Simulation summary

- ZnIn2S4 (I-4): PET-OMAD-S (machine-learned potential) (remark: without LO-TO splitting) top optical phonon 322 cm⁻¹
- SnSeS, sheet: HSE06@PBE ionization potential 6.57 eV
- LiTiPd2 (Fm-3m): PBEsol density of states within about 0.2 eV of the Fermi level 0.843 states/eV per atom, mean Fermi velocity 3.769 10⁵ m/s
- Mo4S5Se3 (P3m1), -2% biaxial strain in the (0001) plane: GFN1-xTB (tight binding) (remark: doubtful: it relaxed to a cell whose proportions differ from the given one's by over 8%) energy relative to the unstrained cell 8.218 meV/atom, mean in-plane stress, positive in tension -3.644 GPa
- MgZn₃O₄ (No. 121): HSE06@PBE calculated smallest direct gap 3.108 eV [expt.: MgZn3O4 (alloy, P63mc): band gap 3.83 eV (film, optical absorption)]
- TiGeO₄ (No. 30): HSE06 calculated smallest direct gap 4.332 eV
- Au₂CuClBr₂ (No. 156): r2SCAN+D3(BJ) (remark: doubtful) density of states within about 0.2 eV of the Fermi level 0.186 states/eV per atom
- monoclinic HfO₂ (No. 14): LDA (remark: doubtful: it includes the strain energy of another functional's geometry) energy of formation -4.02 eV per atom [expt.: formation enthalpy -1145 kJ/mol (298 K, Barin thermochemical tables)]
- Sc₂InAlN₄ (No. 10): PBEsol lattice constant a 5.346 Å, lattice constant b 3.154 Å, lattice constant c 5.465 Å, density 5.505 g/cm³, mean distance to the nearest neighbour 2.176 Å, β of the conventional cell 109.6 °
- SrZrN₂ (No. 166): PET-OMat-S (machine-learned potential) lowest optical phonon at the zone centre (negative if imaginary) 38.38 cm⁻¹
- Te (P4/mmm): r2SCAN+D3(BJ) volume 31.7 Å³ per atom [expt.: Te (P3121): volume 33.99 Å³/atom (diffraction)]
- WTaSe₄ (No. 164): rVV10 density of states within about 0.4 eV of the Fermi level 0.365 states/eV per atom, shear modulus (Hill average) 27.07 GPa, Young's modulus (Hill average) 68.73 GPa, elastic constant C11 157.4 GPa, elastic constant C12 46.09 GPa, elastic constant C13 11.98 GPa